## VWTaC3 (P3m1), (11-20) surface, 4.6 Å film
GGA-PBEsol results
γ$_{surf}$: 3.3 J m⁻²

## Y3GaSe2 (Immm), (010) surface, 11.5 Å film
r2SCAN+rVV10 results
vacuum work function: 3.5 eV

## CuS$_{2}$(11$\bar{2}$0) (R$\bar{3}$m), 12.7 Å thick film
HSE results
remark: doubtful: it includes the strain energy of another functional's geometry
γ$_{surf}$: 0.4 J m⁻²

## Mn3Co (P63/mmc), (0001) surface, 5.8 Å film
r²SCAN results
net magnetic moment μ: 3.2 Bohr magnetons per atom

## Hg$_{2}$MgTe$_{6}$Zn$_{3}$ (P3m1), cadmium on the mercury site (site 2 of 2), sublattice concentration 1/8
HSE results
calculated largest spacing between adjacent energy levels near the Fermi level: 1.222 eV
calculated E$_{gap}$ (HOMO-LUMO): 1.222 eV

## Co$_{3}$Fe$_{2}$, (0001) surface slab, approximately 8 Å thick, {111} in cubic notation, with manganese replacing the outermost cobalt
N12 results
N(E) within ~0.2 eV of E$_{F}$: 0.884 states/eV per atom
near-E$_{F}$ spin polarization: -46.78 %
maximum local spin moment: 3.638 μ_B

## Al$_{6}$La$_{2}$Pd, (10$\bar{1}$0) surface slab, ≈10-Å-thick layer with the outermost Al substituted by Ga, indices in the ordered crystal's lattice basis
r²SCAN results
vacuum work function: 3.0 eV

## GeN$_{2}$SiV$_{4}$ (P$\bar{6}$m2)
PET-OMat-S (machine-learned potential) results
elastic tensor component C$_{44}$: 128.0 GPa
Poisson's ratio (Hill): 0.280
polycrystalline longitudinal elastic wave velocity v$_{l}$: 7.291 km s⁻¹
polycrystalline transverse sound velocity: 4.027 km s⁻¹
Debye characteristic temperature from elastic data: 591.5 K

## Al$_{6}$Cu$_{3}$NiPt$_{6}$ (I4mm)
GGA-PBEsol results
N(E) within ~0.4 eV of E$_{F}$: 0.385 states/eV per atom
Pt$_{3}$Cu$_{2}$Al$_{3}$–Pt$_{3}$Ni$_{2}$Al$_{3}$ mixing energy (P4mm endmembers as reference): -14.55 meV per atom

## Hf$_{2}$Pt$_{9}$Sb (P4/mmm), neutral missing platinum atom (site 1 of 4), supercell size: 24 atoms, reference: pure elements
PET-OMAD-S (machine-learned potential) results
E$_{f}$: 0.6 eV

## Ga$_{6}$N$_{5}$Sb (Pm), neutral missing gallium atom (site 4 of 6), 24-atom supercell
rev-vdW-DF2 results
N(E) within ~0.4 eV of E$_{F}$: 0.300 states/eV per atom

## Au$_{2}$GaMg$_{3}$Y$_{3}$ (P$\bar{6}$2m)
MS-PBEl results
remark: doubtful
N(E) within ~0.2 eV of E$_{F}$: 0.602 states/eV per atom

## AlAu$_{2}$(110) (Fm$\bar{3}$m), 17.0 Å thick film
HSE results
N(E) within ~0.2 eV of E$_{F}$: 0.292 states/eV per atom

## Ag$_{2}$LaSn (P6$_{3}$/mmc)
HSE results
N(E) within ~0.2 eV of E$_{F}$: 0.622 states/eV per atom

## Ni$_{2}$Pu$_{2}$Sn (P4/mbm)
LDA results
remark: not the ground state
N(E) within ~0.4 eV of E$_{F}$: 2.731 states/eV per atom
near-E$_{F}$ spin polarization: 77.36 %
maximum local spin moment: 4.897 μ_B

## BiO$_{5}$SrV (P$\bar{1}$), chlorine on the oxygen site (site 3 of 5), sublattice concentration 1/20
HSE results
calculated largest spacing between adjacent energy levels near the Fermi level: 2.279 eV
calculated E$_{gap}$ (HOMO-LUMO): 1.580 eV
total magnetic moment per cell: 1 μ_B
maximum local spin moment: 0.168 μ_B

## Ga$_{3}$Sc$_{4}$Si (Pmm2), neutral missing silicon atom, supercell size: 32 atoms, reference: pure elements
PET-OMat-S (machine-learned potential) results
E$_{f}$: 2.6 eV

## BiInTe (Pnma), phosphorus on the tellurium site, sublattice concentration 1/8
r2SCAN+rVV10 results
calculated largest spacing between adjacent energy levels near the Fermi level: 0.725 eV
calculated E$_{gap}$ (HOMO-LUMO): 0.000 eV

## S$_{8}$SnTaV$_{2}$ (P2/m)
LDA results
N(E) within ~0.4 eV of E$_{F}$: 0.576 states/eV per atom
near-E$_{F}$ spin polarization: 20.90 %
maximum local spin moment: 0.828 μ_B

## CuNbPtRh (I$\bar{4}$m2), nickel on the platinum site, sublattice concentration 1/8
GGA-PBEsol results
N(E) within ~0.4 eV of E$_{F}$: 0.442 states/eV per atom

## alpha-AgAlO$_{2}$, ruthenium on the silver site, sublattice concentration 1/7
HSE results
remark: doubtful
calculated largest spacing between adjacent energy levels near the Fermi level: 1.021 eV
observed: undoped AgAlO2 (3-layer polytype, R-3m): band gap = 3.2 eV (powder, diffuse reflectance)

## HgTe$_{5}$Zn$_{4}$ (I$\bar{4}$m2), arsenic on the tellurium site (site 1 of 3), sublattice concentration 1/25
PET-OMat-S+D3(BJ) (machine-learned potential) results
substitution energy E$_{sub}$: 0.8 eV

## BCrZr (P4/nmm), neutral missing zirconium atom, 24-atom supercell
HSE results
N(E) within ~0.4 eV of E$_{F}$: 0.391 states/eV per atom
near-E$_{F}$ spin polarization: 0.43 %
maximum local spin moment: 0.222 μ_B

## Mg$_{2}$PdY (Cmcm)
PET-OMat-S (machine-learned potential) results
lowest optical-branch frequency at the BZ center (negative for an imaginary mode): 70.08 cm⁻¹